Compound & Space group & System & Theory & Remark & Result & measured \\
\hline
silver oxide (Ag$_2$O$_3$) & Fdd2, No. 43 & -1% (100) biaxial strain & hybrid DFT (HSE06) & - & lattice parameter a 10.50 Å; lattice constant b 12.61 Å; unit-cell edge length c 3.780 Å; ρ$_{calc}$ 6.998 g/cm^3; average nearest-neighbor distance 1.956 Å; min. Ag–1NN distance 1.936 Å & Ag2O3 (Fdd2): a = 10.49, b = 12.869, c = 3.664 Å (diffraction, on the paper's own axes); unstrained Ag2O3 (Fdd2): density 7.084 g/cm³ \\
rock-salt AgCl & Fm-3m & -1.6% uniaxial strain along [111] & DFT (r2SCAN) & - & lattice parameter a 5.542 Å; ρ$_{calc}$ 5.594 g/cm^3; average nearest-neighbor distance 2.771 Å; min. Cl–1NN distance 2.771 Å; longest center-to-vertex distance in the Cl coordination polyhedron 2.771 Å; average transverse strain 0.715 % & unstrained AgCl (chlorargyrite, rock salt, Fm-3m): density 5.571 g/cm³ (299 K, X-ray diffraction); unstrained AgCl (sodium chloride structure, Fm-3m): a = 5.547 Å \\
ZnInNO & Pmc2$_1$, No. 26 & - & DFT (r2SCAN) & - & lattice parameter a 3.453 Å; lattice constant b 5.809 Å; unit-cell edge length c 5.452 Å; ρ$_{calc}$ 6.384 g/cm^3; average nearest-neighbor distance 2.032 Å & - \\
MgPt3O6 & Cmmm & - & DFT (r2SCAN) & - & lattice parameter a 7.102 Å; lattice constant b 9.922 Å; unit-cell edge length c 3.196 Å; ρ$_{calc}$ 10.41 g/cm^3; average nearest-neighbor distance 2.017 Å & - \\
NiPdZn$_5$ intermetallic & P4/mmm, No. 123 & - & DFT (r2SCAN) & doubtful & lattice parameter a 4.120 Å; unit-cell edge length c 5.859 Å & - \\
Ni$_2$Al$_3$ intermetallic & I4/mmm, No. 139 & - & DFT (r2SCAN) & - & lattice parameter a 2.968 Å; unit-cell edge length c 14.14 Å; ρ$_{calc}$ 5.285 g/cm^3; average nearest-neighbor distance 2.458 Å; Ni–neighbour distance averaged over the 8 closest atoms 2.493 Å & Ni2Al3 (P-3m1): density 4.9 g/cm³ \\
Tl$_2$Ga$_2$Se$_3$Te & R3m, No. 160 & +2.4% (0001) biaxial strain & r2SCAN+D3(BJ) & - & lattice parameter a 4.117 Å; unit-cell edge length c 48.91 Å; ρ$_{calc}$ 6.334 g/cm^3; average nearest-neighbor distance 2.623 Å; min. Tl–1NN distance 2.713 Å; longest center-to-vertex distance in the Tl coordination polyhedron 2.841 Å & - \\
GePbSi$_2$C$_3$Sn & Cm, No. 8 & - & DFT (r2SCAN) & - & lattice parameter a 6.905 Å; lattice constant b 7.209 Å; unit-cell edge length c 6.126 Å; ρ$_{calc}$ 6.426 g/cm^3; average nearest-neighbor distance 2.064 Å; conventional unit-cell parameter β 123.7 deg & - \\
Ti$_4$NiCu intermetallic & P4/mmm, No. 123 & - & DFT (r2SCAN) & - & lattice parameter a 2.962 Å; unit-cell edge length c 10.15 Å; ρ$_{calc}$ 5.853 g/cm^3; average nearest-neighbor distance 2.644 Å & - \\
tungsten molybdenum sulfide (WMoS$_4$) & P$\bar{6}$m2, No. 187 & +1.5% (0001) biaxial strain & r2SCAN+D3(BJ) & - & lattice parameter a 3.216 Å; unit-cell edge length c 12.29 Å; ρ$_{calc}$ 6.153 g/cm^3; average nearest-neighbor distance 2.414 Å; min. S–1NN distance 2.412 Å; longest center-to-vertex distance in the S coordination polyhedron 2.416 Å & - \\
Sr3Fe2O5 & Immm & - & DFT (r2SCAN) & - & lattice parameter a 3.537 Å; lattice constant b 3.931 Å; unit-cell edge length c 20.66 Å; ρ$_{calc}$ 5.256 g/cm^3; average nearest-neighbor distance 2.148 Å; min. Fe–1NN distance 1.966 Å & a = 3.517, b = 3.954, c = 20.917 Å (synchrotron powder X-ray diffraction, on the paper's own axes) \\
CaCo$_2$Si$_2$N & I4/mmm, No. 139 & - & DFT (r2SCAN) & - & lattice parameter a 3.715 Å; unit-cell edge length c 11.74 Å; ρ$_{calc}$ 4.676 g/cm^3; average nearest-neighbor distance 2.040 Å & - \\
tetragonal Mo$_{2}$Si$_{8}$TiW & P4/mmm & - & DFT (r2SCAN) & - & lattice parameter a 3.196 Å; unit-cell edge length c 15.87 Å; ρ$_{calc}$ 6.638 g/cm^3; average nearest-neighbor distance 2.607 Å & - \\
Mg2Zn3SSe4 & Cm & - & hybrid DFT (HSE06) & - & lattice parameter a 21.07 Å; lattice constant b 4.061 Å; unit-cell edge length c 5.757 Å; ρ$_{calc}$ 4.152 g/cm^3; average nearest-neighbor distance 2.446 Å; conventional unit-cell parameter β 105.8 deg & - \\
La4SnGe3 & Cm & -1% biaxial strain in the (010) plane & DFT (r2SCAN) & - & lattice parameter a 9.312 Å; lattice constant b 8.470 Å; unit-cell edge length c 6.153 Å; ρ$_{calc}$ 6.599 g/cm^3; average nearest-neighbor distance 2.967 Å; min. Sn–1NN distance 2.855 Å & - \\
AlBP$_2$ & R3m, No. 160 & -1% [0001] uniaxial strain & DFT (r2SCAN) & - & lattice parameter a 3.533 Å; unit-cell edge length c 17.65 Å; ρ$_{calc}$ 2.604 g/cm^3; average nearest-neighbor distance 2.077 Å; min. Al–1NN distance 2.258 Å; longest center-to-vertex distance in the Al coordination polyhedron 2.347 Å & - \\
CaIrSn & P4/nmm & +3% biaxial strain in the (001) plane & DFT (r2SCAN) & - & lattice parameter a 4.557 Å; unit-cell edge length c 6.947 Å; ρ$_{calc}$ 8.081 g/cm^3; average nearest-neighbor distance 2.842 Å; min. Ir–1NN distance 2.718 Å; longest center-to-vertex distance in the Ir coordination polyhedron 2.718 Å & - \\
LaTeCl & P4/nmm & - & DFT (r2SCAN) & - & lattice parameter a 4.558 Å; unit-cell edge length c 8.310 Å; ρ$_{calc}$ 5.810 g/cm^3; average nearest-neighbor distance 3.124 Å & a = 4.517, c = 8.274 Å (X-ray diffraction) \\
barium lanthanum niobium oxide (Ba$_2$LaNbO$_6$) & C2/m, No. 12 & +1% [100] uniaxial strain & hybrid DFT (HSE06) & - & lattice parameter a 10.60 Å; lattice constant b 6.070 Å; unit-cell edge length c 6.156 Å; ρ$_{calc}$ 6.209 g/cm^3; average nearest-neighbor distance 2.172 Å; min. La–1NN distance 2.379 Å & - \\
calcium rhodium cobalt boride (Ca$_2$Rh$_3$Co$_2$B$_4$) & Fmmm, No. 69 & - & DFT (r2SCAN) & - & lattice parameter a 5.274 Å; lattice constant b 9.734 Å; unit-cell edge length c 10.81 Å; ρ$_{calc}$ 6.585 g/cm^3; average nearest-neighbor distance 2.185 Å & - \\
zirconium titanium silicide (ZrTiSi$_2$) & Pmc2$_1$, No. 26 & - & DFT (r2SCAN) & - & lattice parameter a 3.717 Å; lattice constant b 5.168 Å; unit-cell edge length c 6.793 Å; ρ$_{calc}$ 4.969 g/cm^3; average nearest-neighbor distance 2.539 Å & - \\
zirconium tin platinum sulfide (Zr$_2$Sn$_2$PtS$_{10}$) & P$\bar{3}$m1, No. 164 & at p = 0.5 GPa & r2SCAN+D3(BJ) & - & lattice parameter a 3.630 Å; unit-cell edge length c 28.38 Å; ρ$_{calc}$ 4.797 g/cm^3; average nearest-neighbor distance 2.526 Å; min. Sn–1NN distance 2.559 Å; longest center-to-vertex distance in the Sn coordination polyhedron 2.560 Å & - \\
Cd$_5$STe$_4$ & R3m, No. 160 & +0.8% [1$\bar{1}$00] uniaxial strain & hybrid DFT (HSE06) & - & lattice parameter a 4.570 Å; unit-cell edge length c 55.63 Å; ρ$_{calc}$ 5.500 g/cm^3; average nearest-neighbor distance 2.751 Å; min. Cd–1NN distance 2.549 Å; longest center-to-vertex distance in the Cd coordination polyhedron 2.838 Å & - \\
InAl2BN4 & P-42m & at 2.5 GPa & DFT (r2SCAN) & - & lattice parameter a 4.365 Å; unit-cell edge length c 4.256 Å; ρ$_{calc}$ 4.825 g/cm^3; average nearest-neighbor distance 1.771 Å; min. Al–1NN distance 1.905 Å; longest center-to-vertex distance in the Al coordination polyhedron 1.905 Å & - \\